Simulation summary

crystal; symmetry; case; method; remark; result; expt.
α-cristobalite SiO₂; P4₁2₁2; neutral H interstitial defect, simulation box of 24 atoms; HSE06@PBE; -; "calculated largest energy gap near the Fermi level 5.028 eV; calculated energy separation between the highest filled and lowest empty states 5.028 eV; total magnetization of the cell 1 μ_B; maximum spin magnetic moment on a single atom 0.262 μ_B"; undoped SiO2 (phase not stated): band gap 9.0 eV (indirect)
WSSe; P3m1; neutral native S interstitial, simulation box of 36 atoms; GFN1-xTB (tight binding); doubtful: it relaxed to a cell whose proportions differ from the given one's by over 8%; "calculated largest energy gap near the Fermi level 0.804 eV; calculated energy separation between the highest filled and lowest empty states 0.804 eV"; WSSe (P3m1): optical gap 1.89 eV (film, 1 layer, 4 K, reflectance contrast and photoluminescence)